First-principles data

1. ordered Sc0.75Al0.25N (space group Cmmm): PET-OMAD-S (machine-learned potential) cell volume per atom 10 A^3/atom
2. ordered Hf0.2Zr0.8O2 (space group I4/m), +1.5% biaxial strain parallel to (100): PBE cell volume per atom 11 A^3/atom
3. Zr2TiCr12Fe (space group P-6m2): PBE cell volume per atom 14 A^3/atom
4. cubic perovskite cesium tin fluoride: PBEsol cell volume per atom 21 A^3/atom [experiment: CsSnF3 (P21/c): volume = 22.72 Å³/atom (296 K, diffraction)]